Computed values

| crystal | symmetry | case | lab value | functional | remark | result |
|---|---|---|---|---|---|---|
| Sr2Fe2O5 | P4/mmm | - | Sr2Fe2O5 (Ima2): highest zone-centre phonon 660 cm⁻¹ (Raman) | SevenNet-l3i5 (machine-learned potential) | without LO-TO splitting | top zone-centre optical mode 638 1/cm |
| GeSe | - | sheet | - | PBEsol | - | reciprocal of the direction-averaged inverse hole effective mass 0.112 m_e |
| C1 Cr1 N1 Ti1 | #123 | - | - | PBE | not the ground state | density of electronic states g(E) within roughly 0.2 eV on either side of the Fermi level 0.571 states/eV per atom; ⟨vF⟩ 3.029 10⁵ m/s; DOS spin polarization near EF 53.70 %; largest atomic spin magnetic moment 2.199 μB |
| N4 Ru3 W1 | #164 | - | - | PBE | doubtful: it includes the strain energy of another functional's geometry | enthalpy of formation 0.43 eV atom⁻¹ |
| Bi1 Ge1 Sb1 Te4 | #119 | - | - | vdW-DF-cx | - | volume 32.7 Å³ per atom |
| ordered Zn₀.₈₇₅Cd₀.₁₂₅S | #156 | - | - | HSE06@PBE | - | calculated bandgap 2.97 eV |
| C1 Mn3 Zn1 | #221 | ferromagnetic | C1 Mn3 Zn1 (perovskite, Pm-3m): a = 3.93 Å | PBEsol | - | lattice parameter a 3.804 Å; mass per unit volume 7.307 g/cm3; ⟨dNN⟩ 2.059 Å |
| Ag1 O10 V4 | #8 | - | - | PBE+U | - | lattice parameter a 11.96 Å; b lattice parameter 3.692 Å; lattice parameter c 9.046 Å; ∠(a, c) of the conventional cell 93.20 deg |